1. BaZn(SeO$_3$)$_2$ (P2$_1$/c, #14): r2SCAN+rVV10 energy of formation -1.67 eV/atom
2. Zr$_2$CoCuSn$_2$ (P3m1, #156), (10$\bar{1}$2)-oriented surface: r²SCAN (remark: on the Co side of (10−12), C next to Zr, H to Co and Zr) barrier to splitting adsorbed CH4 in r2SCAN 0.60 eV, barrier to splitting gaseous CH4 in r2SCAN 0.273 eV, energy of CH4's fragments side by side in r2SCAN -0.69 eV, transition-state energy for splitting CH4 in r2SCAN 0.27 eV
3. Co$_7$Ni$_3$ (Amm2, #38), F$_\text{i}$: r²SCAN binding energy of one added F atom -0.66 eV, volume that one added F atom takes up 13.9 Å³, change of the cell's net moment with one F atom added 0.96 μB
4. TlYW$_2$O$_8$ (C2/c, #15): r²SCAN net moment 0.00 μB/atom
5. Y$_4$ZnTe$_3$ (Cmcm, #63): r2SCAN+rVV10 net moment 0.07 μB/atom
6. BiNbO4 (Pnna), Pt on Bi's site: the study of a defect (r2SCAN, against HSE06's band edges) defect's formation energy in mid-gap, under the growth that favours it 1.87 eV
7. Pd$_7$Se$_4$ (P2$_1$2$_1$2, #18), (001)-oriented surface: r²SCAN work function 5.10 eV
8. YPdTl (P$\bar{6}$2m, #189): r²SCAN volume 22.1 Å³/atom; vs lab value: volume 21.67 Å³/atom (diffraction)
9. Zr$_2$MoN$_2$ (P4/nmm, #129): r²SCAN volume 12.9 Å³/atom
10. KHTeOF$_4$ (P2$_1$, #4), (10$\bar{1}$)-oriented surface: r2SCAN+rVV10 surface energy 0.21 J/m2
11. Co$_3$Pd (P6$_3$/mmc, #194), (10$\bar{1}$0)-oriented surface: r²SCAN work function 4.74 eV
12. BaPbTi$_2$O$_6$ (Pmm2, #25): HSE06 volume 13.4 Å³/atom
13. NbTe5 (Cmcm): vdW-DF-cx volume 30.0 Å³/atom
14. SrAu$_3$Al$_3$ (Pmmn, #59): r²SCAN volume 19.7 Å³/atom
15. Ca$_3$Ag$_3$Zn$_8$ (Immm, #71), (031)-oriented surface: r2SCAN+rVV10 work function 3.40 eV
16. Mg4Se3S (R3m), P on Se's site: the study of a defect in HSE06 (with r2SCAN+rVV10's lattice and size correction) defect's donor level by HSE06, below the conduction-band bottom 2.87 eV, defect's acceptor level by HSE06, above the valence-band top 1.45 eV, defect's deepest level by HSE06, from the nearer band edge 1.45 eV
17. MgV$_2$O$_5$ (Cmcm, #63), transition: Néel: HSE06 fit to orders Curie-Weiss temperature by the fit to orders in HSE06 -25 K
18. double perovskite ReCoSr2O6, neutral vacant O site, O-rich limit: r²SCAN defect formation energy 4.62 eV
19. CaAl$_2$O$_4$ (Pna2$_1$, #33): r²SCAN volume 12.3 Å³/atom; vs lab value: CaAl2O4 (P21/c): volume 12.73 Å³/atom (diffraction)
20. LaCu$_2$Sn$_2$ (P4/nmm, #129), (112)-oriented surface: r²SCAN (remark: on (112), with the saddle 0.18 eV below the gas) barrier to splitting gaseous CO2 in r2SCAN 0.00 eV
21. Al$_2$Se$_2$S (Imm2, #44): r²SCAN net moment 0.00 μB/atom
22. ZrVGe (I4/mmm, #139), species: O2: r²SCAN energy given off on taking up O2 9.88 eV per molecule, mass that the first step takes up as O2 9.5 %
23. Y$_3$C$_2$ (P$\bar{3}$m1, #164), (0001)-oriented surface: r²SCAN work function 3.59 eV
24. SrCaAl$_2$Si$_2$N$_6$ (P1, #1): the study of doping limits (r2SCAN, against HSE06's band edges) n-type doping limit below the conduction-band bottom 1.50 eV, p-type doping limit above the valence-band top 1.22 eV